| compound | symmetry | case | theory | remark | result | measured |
|---|---|---|---|---|---|---|
| Hf2Zr2Se7Te | Cm | pressurized to 1.5 GPa | vdW-DF-cx | - | density of states within about 0.4 eV of the Fermi level 0.168 states/eV per atom | - |
| CuV3O8 | C2/m | - | GGA-PBEsol | - | density of states within about 0.4 eV of the Fermi level 0.358 states/eV per atom; largest spin moment on one atom 0.176 μB | - |
| Sr3Ag2Zn2Sb4 | P-3m1 | - | optPBE-vdW | - | density of states within about 0.4 eV of the Fermi level 0.100 states/eV per atom | - |
| Ag4AlGa | Pmc21 | - | vdW-DF2 | - | density of states within about 0.4 eV of the Fermi level 0.239 states/eV per atom | - |
| C20H16Br4InS8Se8 | P-1 | pressurized to 1 GPa | rVV10 | - | density of states within about 0.4 eV of the Fermi level 0.066 states/eV per atom | - |
| InSn2Sb3 | Cmcm | - | HLE17 | - | density of states within about 0.4 eV of the Fermi level 0.549 states/eV per atom | - |
| VCrPt2 | P4/mmm | - | HLE17 | doubtful: the run may have ended in a false, metastable or unconverged electronic or spin state | density of states within about 0.4 eV of the Fermi level 1.018 states/eV per atom; spin polarisation near the Fermi level 26.30 %; largest spin moment on one atom 4.051 μB | - |
| Ti2Pt3S3Se7 | P3m1 | - | OFR2 | - | density of states within about 0.4 eV of the Fermi level 0.249 states/eV per atom | - |
| NpGa3 | P4/mmm | +1.5% uniaxial strain along [110] | HSEsol | not the ground state | density of states within about 0.4 eV of the Fermi level 0.342 states/eV per atom; largest spin moment on one atom 3.511 μB | unstrained NpGa3 (Pm-3m): ordered moment 1.56 μB (polycrystal, for Np, 237Np Mössbauer hyperfine field) |
| Zr4Ni5Au3Sn4 | P-43m | - | GGA-PBEsol | doubtful | density of states within about 0.4 eV of the Fermi level 0.386 states/eV per atom | - |
| Hf2ZrSnTe6S2 | P2/m | in the Hf2TiSnTe6S2 lattice | TM | - | density of states within about 0.4 eV of the Fermi level 0.278 states/eV per atom | - |
| Ni5B2 | Cmmm | no spin | SCAN | - | density of states within about 0.4 eV of the Fermi level 0.904 states/eV per atom | - |
| Cu5Au5Sn2 | P2 | - | r2SCAN+SOC | - | density of states within about 0.4 eV of the Fermi level 0.283 states/eV per atom | - |
| Sc2RuAu | Fm-3m | - | TASK | - | density of states within about 0.4 eV of the Fermi level 0.483 states/eV per atom | - |
| PuGe2 | C2/c | +0.75% axial strain in the [001] direction | r²SCAN | - | density of states within about 0.4 eV of the Fermi level 1.004 states/eV per atom; largest spin moment on one atom 5.079 μB; energy relative to the unstrained cell 0.260 meV/atom; uniaxial stress, positive in tension 0.475 GPa | - |
| Ru6Cd5P | Immm | pressurized to 20 GPa | HSE | - | density of states within about 0.4 eV of the Fermi level 0.489 states/eV per atom; spin polarisation near the Fermi level -28.83 %; largest spin moment on one atom 1.324 μB | - |